DFT results

CoPt$_{2}$Pd (#123), spins 90° spiral by DFT (LDA) → magnetization M 0.00 μB/atom
CrV$_{2}$MoN$_{4}$ (#156), P3m1 order with 4% unlike pairs by DFT-r2SCAN → average volume per atom 8.8 Å³/atom
NaCa2BiO5 (Immm) by DFT-r2SCAN (remark: doubtful: two programs disagree under PBEsol) → harmonic average of the effective mass of holes over crystal directions 2.062 m₀
LaBiIn2O6 (Pmn21) by DFT-PBEsol → first-shell O bond distance (max.) 2.548 Å
RbNa2P (R3m) by DFT-HSE06 → density 2.070 g/cc, average nearest-neighbour interatomic distance 3.006 Å, lattice constant a 4.962 Å, lattice parameter c 18.33 Å, ⟨d⟩ from the Rb site to its 11 NNs 3.794 Å
Sn2TiSe3Te3 (P3m1) by r²SCAN+rVV10 → average DOS within approximately ±0.2 eV of the Fermi level 0.222 states/eV per atom
Fr$_{2}$NiH$_{4}$ (#139), at 1.5 GPa by DFT-PBEsol → electron band mass 0.46 m₀
mawsonite Cu$_{6}$Fe$_{2}$SnS$_{8}$ by PBEsol+DMFT (remark: not the ground state) → largest screened d-shell local moment in the paramagnetic phase 2.787 Bohr magnetons, maximum equal-time d-shell moment 2.973 Bohr magnetons
FeCo2PdNi4 (P-4m2) by DFT-PBEsol → magnetization M 1.12 μB/atom
Mg$_{4}$ZnGa (#123), +3% uniaxial strain along [100] by DFT-PBEsol → average volume per atom 19.7 Å³/atom
GaAl$_{4}$P$_{2}$As$_{3}$ (#119) by DFT-r2SCAN → compression modulus 82 GPa
TaRu (#123), at 8 GPa by DFT-r2SCAN → average volume per atom 15.4 Å³/atom [observed: TaRu (P4/mmm) at ambient pressure: volume = 15.79 Å³/atom (diffraction)]
C$_{3}$H$_{9}$Br$_{2}$IS (#15) by DFT-HSE06 → average volume per atom 17.3 Å³/atom [observed: volume = 15.46 Å³/atom (293 K, diffraction)]
FePdS2 (P-6m2), at 4 GPa by DFT-r2SCAN (remark: doubtful) → orbital magnetic moment μ$_{L}$ of the most magnetic species 0.033 Bohr magnetons
C$_{14}$H$_{14}$Cl$_{2}$N$_{2}$OZn (#2) by HSE06+D3(BJ) (remark: doubtful: the cell isn't fully relaxed) → calculated bandgap 2.77 eV
CsCl-type RhIn (#221), +1% biaxial strain in the (110) plane by DFT (LDA) → average DOS within approximately ±0.2 eV of the Fermi level 0.623 states/eV per atom, average v$_{F}$ 3.709 10⁵ m/s
Cu$_{2}$SnSb (#187) by TPSS → average volume per atom 19.0 Å³/atom
RbYbSe$_{2}$ (#166) by DFT-PBEsol (remark: 4f levels left out) → calculated minimum direct band gap 2.608 eV
MgHg2ZnO4 (Pmm2), on the lattice of MgCd2ZnO4 by rev-vdW-DF2 → average DOS within approximately ±0.2 eV of the Fermi level 0.145 states/eV per atom
Ba2Mg2As2O (I4/mmm) by MACE-MPA-0 (machine-learned potential) → average volume per atom 23.9 Å³/atom
VNbFe$_{4}$ (#216) by DFT-PBEsol (remark: doubtful; without LO-TO splitting) → highest optical phonon frequency at Γ 358 cm^-1
TlUF$_{6}$ (#148) by DFT-r2SCAN → calculated bandgap 2.13 eV
MgMnF6 (Fm-3m), spins up-up-down-down by DFT-PBEsol → magnetization M 0.00 μB/atom
SrCoHgGa$_{2}$ (#123) by PBEsol+DMFT → largest screened d-shell local moment in the paramagnetic phase 0.175 Bohr magnetons, maximum equal-time d-shell moment 1.367 Bohr magnetons, m*/m$_{band}$ 1.199
C$_{2}$H$_{3}$AuClN (#11) by evGW0@r²SCAN → calculated minimum direct band gap 6.315 eV
Ni$_{3}$B$_{2}$ (#71) by DFT-HSE06 (remark: doubtful: it includes the strain energy of another functional's geometry) → formation energy per atom -0.19 eV atom⁻¹
vanadium monoselenide (#194), -2% biaxial strain in the (0001) plane by DFT-r2SCAN (remark: not the ground state) → lattice constant a 3.713 Å, lattice parameter c 6.299 Å, density 5.736 g/cc, average nearest-neighbour interatomic distance 2.660 Å, shortest bond length from V to its first coordination sphere 2.660 Å, first-shell V bond distance (max.) 3.150 Å [observed: unstrained VSe (P63/mmc): a = 3.66, c = 5.988 Å (powder)]
IrCo$_{5}$Al$_{6}$ (#65) by DFT-PBEsol → average DOS within approximately ±0.4 eV of the Fermi level 0.449 states/eV per atom, arithmetic mean of the Voigt and Reuss shear moduli 118.8 GPa, Young's modulus (Voigt–Reuss–Hill average) 298.0 GPa, polycrystalline Poisson's ratio ν (Hill average) 0.254, polycrystalline longitudinal sound velocity 6.839 km/s, polycrystalline shear wave velocity 3.929 km/s
Zr$_{3}$Ta$_{4}$C$_{7}$ (#160) by MACE-MPA-0 (machine-learned potential) → arithmetic mean of the Voigt and Reuss shear moduli 209.2 GPa, Young's modulus (Voigt–Reuss–Hill average) 518.0 GPa, elastic stiffness constant C$_{11}$ 595.4 GPa, elastic stiffness constant C$_{12}$ 182.2 GPa, elastic stiffness constant C$_{13}$ 206.3 GPa, elastic stiffness constant C$_{33}$ 585.0 GPa
InGa3Al3P7 (R3m) by PET-OMAD-S (machine-learned potential) → formation energy per atom -0.43 eV atom⁻¹
BaRu$_{2}$SbP (#107) by DFT-HSE06 → elastic stiffness constant C$_{33}$ 75.42 GPa, elastic stiffness constant C$_{44}$ 35.76 GPa, polycrystalline Poisson's ratio ν (Hill average) 0.266, polycrystalline longitudinal sound velocity 4.292 km/s, polycrystalline shear wave velocity 2.425 km/s, Debye characteristic temperature from elastic data 286.3 K
CoAu$_{5}$ (#12) by N12 → average DOS within approximately ±0.2 eV of the Fermi level 0.759 states/eV per atom, spin polarization around the Fermi energy -63.84 %, highest spin moment of any atom 1.674 Bohr magnetons